Calculated properties

compound	space group	system	experimental value	method	theoretical band gap [eV]
(11-20)-oriented ZnSiN2 surface	R3m	7.6 Å thick film	-	HSE06@PBE	2.48
(10-10)-oriented FeBC surface	P63mc	9.4 Å thick film	-	DFT (LDA)	0.00
epsilon-Ti2N	P42/mnm	(001) surface, 4.5 Å film	-	DFT-PBE	0.00
In3GaSe3S3	P1	-	-	rVV10	0.00
(010)-oriented Ga5As4Sb surface	Cm	4.1 Å thick film	-	HSE06@PBE	2.03
SnSiO4	C2	-	-	HSE06@PBE	4.13
(11-20)-oriented CdZnS2 surface	P3m1	5.9 Å thick film	-	DFT-PBEsol	2.26
ZnCo2S4	Fd-3m	-	-	DFT-HSE06	1.81
D011 NiAl3	-	-	band gap 0 eV (metallic, no gap)	DFT-PBE	0.00
wurtzite BeO	P63mc	(10-10) surface, 4.7 Å film	bulk BeO (P63mc): band gap 10.5 eV	PBE0@PBE	7.77
(010)-oriented Ga2Al2P3As surface	Cm	7.8 Å thick film	-	HSE06@PBE	2.39
(101)-oriented PdPb2 surface	I4/mcm	11.1 Å thick film	bulk PdPb2 (I4/mcm): band gap 0 eV (a metal, no gap)	DFT (LDA)	0.00